## Cd4BeS4Se [R3m]
SG4 results
mean atomic volume: 23.2 Å^3/atom

## Li2ZnF4 [I4/mmm]
PBEsol results
remark: without LO-TO splitting
highest phonon wavenumber at q = 0 (without LO–TO splitting): 611 cm⁻¹

## Ge5C [P2_1], +4.5% uniaxial strain parallel to [010]
r²SCAN results
density of states within about 0.4 eV of the Fermi energy: 0.174 states/eV per atom
uniaxial stress (+ tensile, − compressive): 0.948 GPa

## Zn3InO4 [I-42m]
LDA results
density of states within about 0.2 eV of the Fermi energy: 0.143 states/eV per atom

## NiCuIn4 [P4/mmm]
HSE06 results
density of states within about 0.2 eV of the Fermi energy: 0.282 states/eV per atom

## PtAuAg2 [R3m]
MACE-MPA-0 (machine-learned potential) results
GH: 36.11 GPa
VRH Young's modulus: 99.05 GPa
second-order elastic constant C11: 199.8 GPa
second-order elastic constant C12: 105.7 GPa
second-order elastic constant C13: 89.72 GPa
second-order elastic constant C33: 187.7 GPa

## IrIn2 [P4/mmm]
r2SCAN-L results
mean atomic volume: 20.8 Å^3/atom

## AlNbO4 [P2/c], ε_biax = -2% in the (100) plane
mTASK results
calculated direct band gap: 4.531 eV

## MgZnTe2 [R3m]
PBEsol on HSE06 bands + SOC results
remark: doubtful
isotropically averaged electron mobility μe at room temperature: 673.8 cm² V⁻¹ s⁻¹
ab-plane electron mobility μe at room temperature: 732.0 cm² V⁻¹ s⁻¹
μe along c at room temperature: 557.2 cm² V⁻¹ s⁻¹
electron mobility at room temperature averaged over directions in the strained plane: 732.0 cm² V⁻¹ s⁻¹
electron mobility μe normal to the strain plane at room temperature: 557.2 cm² V⁻¹ s⁻¹
directionally averaged hole mobility at room temperature: 65.62 cm² V⁻¹ s⁻¹

## Lu2CrO6 [I-42m], +4.5% shear strain between [110] and [001]
r²SCAN results
elastic strain energy: 2.159 meV atom⁻¹
stress in shear: 1.188 GPa

## Sb2Ga2AlN5 [R3m]
r²SCAN results
remark: doubtful
E_f: -0.11 eV atom⁻¹

## PtCuS2 [Pmna]
PBEsol results
mean atomic volume: 17.9 Å^3/atom

## Cd2PtAg [P4/mmm]
LDA results
remark: doubtful: it includes the strain energy of another functional's geometry
E_f: -0.17 eV atom⁻¹

## FeTaO4 [F222]
r2SCAN-L results
remark: doubtful
hole effective mass mh* harmonically averaged over directions: 1.770 m₀

## Ba2Al7Si [P-4m2]
HSE06 results
mean atomic volume: 23.1 Å^3/atom

## Ni2SiO4 [Fd-3m], (111)-plane biaxial strain: +3%, cell clamped out of plane
TASK results
maximum spin magnetic moment on a single atom: 1.700 μB
experiment: Ni2SiO4 (Pnma): ordered moment = 2.08 μB (for Ni, the larger of two sites' moments, at 2 K, by neutron diffraction, on a powder)

## MgLaZn2Ga [I-4m2]
PET-OMat-S (machine-learned potential) results
second-order elastic constant C44: 41.22 GPa
Poisson's ratio (Voigt–Reuss–Hill average): 0.306
speed of sound (longitudinal, polycrystalline): 4.038 km s⁻¹
isotropic aggregate VS: 2.135 km s⁻¹
elastic-constant Debye temperature TD: 256.3 K

## B2NP [P-4m2]
optB86b-vdW results
mean atomic volume: 8.7 Å^3/atom

## MoB3 [R-3m]
PET-OMAD-S (machine-learned potential) results
incompressibility: 258 GPa

## Ba2LaNbO6 [C2/m], -1% uniaxial strain parallel to [010]
r²SCAN results
static k value: 45.2
experiment: unstrained Ba2LaNbO6 (C2/m): static permittivity = 45 (Hakki-Coleman resonator)

## SrPtAs2O8 [C2/m]
r²SCAN results
remark: doubtful: two programs disagree under PBEsol
average distance from each atom to its closest neighbor: 1.787 Å

## NaGeAs [P3m1]
WC results
calculated direct band gap: 0.562 eV

## Ga2Al2BP5 [R3m], ε_biax = +1.5% in the (10-10) plane
PBEsol results
remark: doubtful
average electronic part of the relative permittivity: 9.870
orientationally averaged refractive index in the long-wavelength limit: 3.142

## Sr3SeTe2 [P-3m1]
LDA results
incompressibility: 43 GPa

## YSc2InN [P4/mmm], -0.75% uniaxial strain parallel to [110]
HSE06 results
softest optical mode frequency at q = 0 (negative if unstable): 113.9 cm⁻¹

## rock-salt MgSe, strained +5.4% in shear between [110] and [001]
r²SCAN results
lattice thermal conductivity (κxx + κyy + κzz)/3 at room temperature: 9.365 W m⁻¹ K⁻¹
orientation-averaged phonon thermal conductivity at room temperature for isotopically pure material: 9.669 W m⁻¹ K⁻¹

## Ga3NP2 [C222], at the lattice parameters of Al3NP2
HSE06 results
calculated bandgap energy: 0.97 eV

## NaAg4Br5 [I4/mmm], ε_biax = -0.8% in the (001) plane
PBEsol results
remark: without LO-TO splitting
highest phonon wavenumber at q = 0 (without LO–TO splitting): 190 cm⁻¹

## BaBi2S4 [R-3m]
rVV10 results
hole effective mass mh* harmonically averaged over directions: 0.559 m₀
GH: 21.48 GPa
VRH Young's modulus: 54.62 GPa
second-order elastic constant C11: 81.36 GPa
second-order elastic constant C12: 25.97 GPa

## Ba4Zr3PbO12 [Im-3m]
SevenNet-l3i5 (machine-learned potential) results
E_f: -2.85 eV atom⁻¹

## NaRhF6 [R-3], ε_biax = -0.8% in the (0001) plane
SevenNet-0 (machine-learned potential) results
remark: doubtful: it relaxed to a cell whose proportions differ from the given one's by over 8%
elastic strain energy: 0.055 meV atom⁻¹
average in-plane stress (tensile positive): -0.069 GPa

## La2CoGaSb [P4/mmm]
MACE-MPA-0 (machine-learned potential) results
second-order elastic constant C44: 27.22 GPa
Poisson's ratio (Voigt–Reuss–Hill average): 0.305
speed of sound (longitudinal, polycrystalline): 3.600 km s⁻¹
isotropic aggregate VS: 1.908 km s⁻¹
elastic-constant Debye temperature TD: 213.3 K